Simulation summary

CaGe$_2$ (calcium digermanide) (space group P$\bar{3}$m1) was studied in r2SCAN, where its net moment equals 0.0 μB/atom.

TiSO$_4$ (space group Fmm2) was studied in r²SCAN+U+rVV10 (remark: the magnetic order is undecided), where its largest atomic moment equals 0.24 μB, its magnetisation equals 0.00 T, its size of the spin polarisation at Fermi level equals 100 % and its lead of parallel spins over the best other order equals 0.0 meV per magnetic atom.

LiMgP (space group P63mc) was studied in r2SCAN, where its energy of formation equals -0.8 eV/atom.

Within r2SCAN, AlMn$_3$Si$_2$ (space group P4mm) is found to have a volume of 14 Å³/atom.

Sc$_4$Ge$_2$As$_9$ (space group P$\bar{3}$m1) was studied in r²SCAN+rVV10, where its computed band gap equals 0.0 eV.

In experiments on CuCr2O4 (I41/amd), the bulk modulus is 152 GPa (powder, 300 K, diamond-cell X-ray diffraction in helium). Within r²SCAN+U, tetragonal copper(II) chromite (space group I4$_1$/amd) is found to have a bulk modulus of 188 GPa.

Ag$_2$SiO$_5$ (space group I4$_1$/a) was studied in r2SCAN, where its volume equals 13 Å³/atom.

Within r2SCAN, Ir$_4$Os$_3$Ru$_3$Re$_2$ (space group Amm2) is found to have a shear modulus of 233 GPa and a Young's modulus of 584 GPa.

a W$_2$Ta$_2$Ba$_5$O$_{13}$(010) slab (space group Cmcm) was studied in r2SCAN, where its work function equals 1.9 eV.

Ta$_4$Hf$_2$CaSrO$_{12}$ (space group P2$_1$/m) was studied in r²SCANh, where its volume equals 12 Å³/atom.

MnIr4Ga (space group P-3m1) was studied in LDA, where its twist of the spin spiral, by the generalised Bloch theorem equals 882 ° per nm.

Al$_2$GeSb$_2$ (space group P6$_3$/mmc) was studied in r²SCAN+rVV10, where its states at Fermi level equals 0.133 per eV per atom.